Calculations on fergusonite LuNbO4 [C2/c] with HSE06 hybrid DFT yield a theoretical density of 7.729 g/cm^3, a mean distance to the closest neighbouring atom of 1.937 Å, an a of 6.984 Å, a b of 10.86 Å, a unit-cell edge length c of 5.040 Å and a conventional unit cell angle β of 131.8 deg. In the lab, it shows a = 6.981, b = 10.827, c = 5.041 Å (single crystal, single-crystal X-ray diffraction, on the paper's own axes).
With r2SCAN meta-GGA, we obtain for YLu [P-3m1, trigonal] (superlattice with a 4 + 4 repeat) a theoretical density of 7.000 g/cm^3, a mean distance to the closest neighbouring atom of 3.461 Å, an a of 3.594 Å, a unit-cell edge length c of 22.38 Å, an avg. distance from Lu to its 12 NNs of 3.508 Å and an avg. distance from Y to its 12 NNs of 3.570 Å.
With r2SCAN+rVV10, we obtain for CrMoO4 [R3m] (1 + 1 superlattice) a theoretical density of 5.642 g/cm^3, a mean distance to the closest neighbouring atom of 1.970 Å, an a of 2.728 Å, a unit-cell edge length c of 29.03 Å, an avg. distance from Cr to its 6 NNs of 1.936 Å and an avg. distance from Mo to its 6 NNs of 2.004 Å.
With r2SCAN meta-GGA, we obtain for ordered YSi0.5Ge0.5 [C2/m, monoclinic] (superlattice with a 4 + 4 repeat) a theoretical density of 5.208 g/cm^3, a mean distance to the closest neighbouring atom of 2.755 Å, an a of 10.65 Å, a b of 4.282 Å, a unit-cell edge length c of 15.58 Å and a conventional unit cell angle β of 90.04 deg.
With r2SCAN meta-GGA, we obtain for CoCuF4 [Cmmm, orthorhombic] (superlattice with a 1 + 1 repeat) a theoretical density of 4.859 g/cm^3, a mean distance to the closest neighbouring atom of 1.929 Å, an a of 6.364 Å, a b of 6.550 Å, a unit-cell edge length c of 3.254 Å and an avg. distance from Cu to its 6 NNs of 2.036 Å.
With HSE06 hybrid DFT, we obtain for Cu2CdGeS4 [I-42m] a theoretical density of 4.549 g/cm^3, a mean distance to the closest neighbouring atom of 2.298 Å, an a of 5.520 Å, a unit-cell edge length c of 10.55 Å and an avg. distance from S to its 4 NNs of 2.361 Å. When Cu2CdGeS4 (orthorhombic, Pmn21) is measured, the density is 4.6067 g/cm³ (X-ray density).
Calculations on Ca2CdZnSe2S2 [Pmm2, orthorhombic] (superlattice with a 1 + 1 repeat) with HSE06 hybrid DFT yield a theoretical density of 3.494 g/cm^3, a mean distance to the closest neighbouring atom of 2.550 Å, an a of 4.339 Å, a b of 8.515 Å, a unit-cell edge length c of 6.173 Å and an avg. distance from Se to its 4 NNs of 2.702 Å.
With r2SCAN meta-GGA, we obtain for Rh3Ir [I4/mmm, tetragonal] a theoretical density of 14.98 g/cm^3, a mean distance to the closest neighbouring atom of 2.697 Å, an a of 3.814 Å, a unit-cell edge length c of 7.634 Å and an avg. distance from Ir to its 12 NNs of 2.698 Å.
Calculations on Mo2AlN [P-6m2, hexagonal] with r2SCAN meta-GGA yield a theoretical density of 7.591 g/cm^3, a mean distance to the closest neighbouring atom of 2.324 Å, an a of 2.825 Å, a unit-cell edge length c of 7.369 Å and an avg. distance from Al to its 12 NNs of 2.802 Å.
Calculations on LaBrClI [P-1] (2 + 2 superlattice) with HSE06 hybrid DFT yield a theoretical density of 4.880 g/cm^3, a mean distance to the closest neighbouring atom of 3.061 Å, an a of 7.741 Å, a b of 8.215 Å, a unit-cell edge length c of 9.054 Å and an avg. distance from Br to its 3 NNs of 3.110 Å.
With HSE06 hybrid DFT, we obtain for K2ZrTiO6 [P2/m, monoclinic] (superlattice with a 2 + 2 repeat) a theoretical density of 3.894 g/cm^3, a mean distance to the closest neighbouring atom of 1.967 Å, an a of 7.022 Å, a b of 4.074 Å, a unit-cell edge length c of 9.524 Å and a conventional unit cell angle β of 101.3 deg.
Calculations on beta-tin with r2SCAN meta-GGA yield a theoretical density of 7.150 g/cm^3, a mean distance to the closest neighbouring atom of 3.044 Å and an avg. distance from Sn to its 6 NNs of 3.094 Å. Measurements on it find a density of 7.28 g/cm³ (body-centred tetragonal).
Calculations on ZrCd6 [Fm-3m, cubic] with r2SCAN meta-GGA yield a theoretical density of 7.585 g/cm^3, a mean distance to the closest neighbouring atom of 3.095 Å, an a of 8.753 Å and an avg. distance from Cd to its 10 NNs of 3.095 Å.
With r2SCAN meta-GGA, we obtain for TiNb [P-3m1, trigonal] (superlattice with a 2 + 2 repeat) a theoretical density of 6.532 g/cm^3, a mean distance to the closest neighbouring atom of 2.869 Å, an a of 2.900 Å, a unit-cell edge length c of 9.826 Å, an avg. distance from Ti to its 12 NNs of 2.907 Å and an avg. distance from Nb to its 12 NNs of 2.966 Å.
Calculations on HfTiNi3CuGa2 [P3m1, trigonal] (superlattice with a 2 + 2 repeat) with r2SCAN meta-GGA yield a theoretical density of 9.137 g/cm^3, a mean distance to the closest neighbouring atom of 2.457 Å, an a of 4.040 Å, a unit-cell edge length c of 15.57 Å, an avg. distance from Hf to its 14 NNs of 2.857 Å and an avg. distance from Ti to its 14 NNs of 2.776 Å.
Calculations on HgInGaS4 [I-4] (1 + 1 superlattice) with DFT (PBEsol) yield a theoretical density of 5.059 g/cm^3, a mean distance to the closest neighbouring atom of 2.349 Å, an a of 5.689 Å, a unit-cell edge length c of 10.41 Å, an avg. distance from In to its 4 NNs of 2.474 Å and an avg. distance from Ga to its 4 NNs of 2.285 Å.